| compound | symmetry | functional | volume [Å³ per atom] | experiment |
|---|---|---|---|---|
| Ba6Al4(B6O13)(B6O14)(BO3)2 | P-1 | r2SCANh | 12.5 | volume 12.44 Å³/atom (290 K, diffraction) |
| fcc copper | - | OFR2 | 11.2 | volume 11.81 Å³/atom (diffraction) |
| Pb2NbO8Se2Cl | P2_1 | HSEsol | 16.3 | volume 16.40 Å³/atom (293 K, diffraction) |
| P2Se5 (phosphorus pentaselenide) | P2_1/c | r2SCAN+D3 | 26.8 | volume 26.97 Å³/atom (295 K, diffraction) |